DFT results

GGA-PBEsol gives tetragonal Li2TaNbSe6 (P4/m) a lattice parameter along the a axis of 6.673 angstrom, a length of lattice vector c of 5.005 angstrom, a crystal density of 5.673 g cm⁻³ and an avg. NN distance rNN of 2.591 angstrom.
GGA-PBEsol predicts that orthorhombic LaPdFeGe2 (F222) (-0.8% biaxial strain in the (001) plane) has a lattice parameter along the a axis of 5.933 angstrom, a lattice parameter b of 5.950 angstrom, a length of lattice vector c of 10.26 angstrom, a crystal density of 8.187 g cm⁻³, an avg. NN distance rNN of 2.608 angstrom and a minimum first-shell distance around Ge of 2.451 angstrom.
rev-vdW-DF2 gives monoclinic TiSn2Se6 (C2/m) a lattice parameter along the a axis of 13.60 angstrom, a lattice parameter b of 3.754 angstrom, a length of lattice vector c of 8.879 angstrom, a crystal density of 5.676 g cm⁻³, an avg. NN distance rNN of 2.650 angstrom and a β (conventional cell) of 101.5 °.
r²SCAN predicts that tetragonal LaLuAl2O6 (I-42m) has a lattice parameter along the a axis of 5.254 angstrom, a length of lattice vector c of 7.529 angstrom, a crystal density of 7.411 g cm⁻³ and an avg. NN distance rNN of 1.991 angstrom.
PBE+D3(BJ) gives tetragonal In2SbBi (P4mm) a lattice parameter along the a axis of 4.892 angstrom, a length of lattice vector c of 14.27 angstrom, a crystal density of 8.174 g cm⁻³, an avg. NN distance rNN of 3.068 angstrom, a minimum first-shell distance around Sb of 3.030 angstrom and a longest Sb bond length in the first coordination shell of 3.050 angstrom.
r²SCAN gives kyanite (Al2SiO5) (at 4.5 GPa) a lattice parameter along the a axis of 5.525 angstrom, a lattice parameter b of 7.068 angstrom, a length of lattice vector c of 7.796 angstrom, a crystal density of 3.754 g cm⁻³, an avg. NN distance rNN of 1.711 angstrom and a minimum first-shell distance around Si of 1.618 angstrom. As measured, Al2SiO5 (P-1) has a = 7.126, b = 7.852, c = 5.572 Å (single crystal, single-crystal X-ray diffraction, on the paper's own axes). As measured, Al2SiO5 (kyanite, P-1) at ambient pressure has a density of 3.68 g/cm³ (single crystal).
rev-vdW-DF2 predicts that rhombohedral WMoS3Se (R3m) (-3% biaxial strain in the (0001) plane) has a lattice parameter along the a axis of 3.109 angstrom, a length of lattice vector c of 38.17 angstrom, a crystal density of 7.095 g cm⁻³, an avg. NN distance rNN of 2.418 angstrom, a minimum first-shell distance around Mo of 2.397 angstrom and a longest Mo bond length in the first coordination shell of 2.397 angstrom.
GGA-PBE predicts that Hf2Ni2GeSi3 (Pm) has a lattice parameter along the a axis of 5.527 angstrom, a lattice parameter b of 3.699 angstrom, a length of lattice vector c of 6.427 angstrom, a crystal density of 7.978 g cm⁻³, an avg. NN distance rNN of 2.432 angstrom and a β (conventional cell) of 90.01 °.
GGA-PBE predicts that hexagonal Cs2Zn2Cl3Br3 (P-6m2) has a lattice parameter along the a axis of 7.626 angstrom, a length of lattice vector c of 6.346 angstrom, a crystal density of 3.858 g cm⁻³, an avg. NN distance rNN of 2.807 angstrom, a minimum first-shell distance around Zn of 2.498 angstrom and a longest Zn bond length in the first coordination shell of 2.650 angstrom.
GGA-PBE gives hexagonal BaTiS3 (P63/mmc) a lattice parameter along the a axis of 6.808 angstrom, a length of lattice vector c of 5.845 angstrom, a crystal density of 3.982 g cm⁻³, an avg. NN distance rNN of 2.629 angstrom, a minimum first-shell distance around S of 2.436 angstrom and a longest S bond length in the first coordination shell of 2.436 angstrom. In the lab, BaTiS3 (P63/mmc) shows a = 6.743, c = 5.832 Å (2H-BaNiO3 type).
GGA-PBE gives NdNi6Ge6 (Cmcm) a lattice parameter along the a axis of 7.980 angstrom, a lattice parameter b of 17.98 angstrom and a length of lattice vector c of 5.172 angstrom.
GGA-PBEsol predicts that rhombohedral PbBi2SnO6 (R32) (at 2.5 GPa) has a lattice parameter along the a axis of 6.071 angstrom, a length of lattice vector c of 15.11 angstrom, a crystal density of 8.677 g cm⁻³, an avg. NN distance rNN of 2.128 angstrom, a minimum first-shell distance around Bi of 2.228 angstrom and a longest Bi bond length in the first coordination shell of 2.447 angstrom.
PBE+U gives Eu2Mn2RuGe5 (Ibam) a lattice parameter along the a axis of 10.05 angstrom, a lattice parameter b of 12.56 angstrom and a length of lattice vector c of 6.005 angstrom.
GGA-PBEsol predicts that orthorhombic B3Sb2As (Imm2) (+0.75% biaxial strain in the (001) plane) has a lattice parameter along the a axis of 3.619 angstrom, a lattice parameter b of 10.86 angstrom, a length of lattice vector c of 5.065 angstrom, a crystal density of 5.855 g cm⁻³, an avg. NN distance rNN of 2.143 angstrom and a minimum first-shell distance around B of 2.073 angstrom.
PBE+D3(BJ) predicts that trigonal In3GaSe3S (P3m1) (+2% biaxial strain in the (0001) plane) has a lattice parameter along the a axis of 3.999 angstrom, a length of lattice vector c of 16.20 angstrom, a crystal density of 5.056 g cm⁻³, an avg. NN distance rNN of 2.600 angstrom, a minimum first-shell distance around S of 2.562 angstrom and a longest S bond length in the first coordination shell of 2.562 angstrom.
r²SCAN predicts that trigonal SnO2 (tin(IV) oxide) (P3_221) has a lattice parameter along the a axis of 5.256 angstrom, a length of lattice vector c of 6.245 angstrom, a crystal density of 5.025 g cm⁻³, an avg. NN distance rNN of 1.950 angstrom and a minimum Sn–neighbor distance d_min of 1.950 angstrom. Experimentally, SnO2 (cassiterite, P42/mnm) has a density of 7 g/cm³ (synthetic).
GGA-PBEsol predicts that trigonal ordered HgS0.5Te0.5 (P3m1) (+1% biaxial strain in the (0001) plane) has a lattice parameter along the a axis of 4.425 angstrom, a length of lattice vector c of 7.152 angstrom, a crystal density of 7.680 g cm⁻³, an avg. NN distance rNN of 2.628 angstrom, a minimum first-shell distance around Te of 2.779 angstrom and a longest Te bond length in the first coordination shell of 2.822 angstrom.
GGA-PBEsol gives monoclinic ordered Hf0.8Zr0.2O2 (C2/m) (at 2.5 GPa) a lattice parameter along the a axis of 11.76 angstrom, a lattice parameter b of 3.546 angstrom, a length of lattice vector c of 8.685 angstrom, a crystal density of 10.17 g cm⁻³, an avg. NN distance rNN of 2.163 angstrom and a minimum first-shell distance around Hf of 2.158 angstrom.
GGA-PBE gives tetragonal ordered Zr0.5Ti0.5O2 (I-4m2) (+4.5% biaxial strain in the (001) plane) a lattice parameter along the a axis of 4.096 angstrom, a length of lattice vector c of 9.753 angstrom, a crystal density of 4.123 g cm⁻³, an avg. NN distance rNN of 2.017 angstrom, a minimum first-shell distance around Ti of 1.951 angstrom and a longest Ti bond length in the first coordination shell of 2.071 angstrom. In the lab, unstrained Zr0.5Ti0.5O2 (orthorhombic, Pbcn) shows a density of 5.15 g/cm³ (theoretical density from unit cell).
r²SCAN gives tetragonal BaPbSn2O6 (P4/mmm) (-1.6% uniaxial strain along [110]) a lattice parameter along the a axis of 4.086 angstrom, a length of lattice vector c of 8.243 angstrom, a crystal density of 8.182 g cm⁻³, an avg. NN distance rNN of 2.209 angstrom, a minimum first-shell distance around O of 2.041 angstrom and a longest O bond length in the first coordination shell of 2.081 angstrom.
GGA-PBEsol predicts that hexagonal Ta3Al3C5 (P6_3/mmc) has a lattice parameter along the a axis of 3.242 angstrom, a length of lattice vector c of 26.66 angstrom, a crystal density of 9.360 g cm⁻³, an avg. NN distance rNN of 2.081 angstrom, a minimum first-shell distance around Al of 1.872 angstrom and a longest Al bond length in the first coordination shell of 2.037 angstrom.
GGA-PBE predicts that Fe14CoNi (Pm-3m) has a lattice parameter along the a axis of 5.688 angstrom.
GGA-PBEsol predicts that Chevrel-phase NaMo6Se8 (at 8 GPa) has a lattice parameter along the a axis of 9.061 angstrom, a length of lattice vector c of 11.53 angstrom, a crystal density of 7.480 g cm⁻³, an avg. NN distance rNN of 2.501 angstrom, a minimum first-shell distance around Mo of 2.483 angstrom and a longest Mo bond length in the first coordination shell of 2.767 angstrom. Experimentally, NaMo6Se8 (R-3) at ambient pressure has a = 9.572, c = 11.716 Å (300 K, diffraction).
r²SCAN predicts that orthorhombic ordered Hf1.5Zr0.5N (Amm2) (at 15 GPa) has a lattice parameter along the a axis of 3.191 angstrom, a lattice parameter b of 7.346 angstrom, a length of lattice vector c of 7.425 angstrom, a crystal density of 12.49 g cm⁻³ and an avg. NN distance rNN of 2.175 angstrom.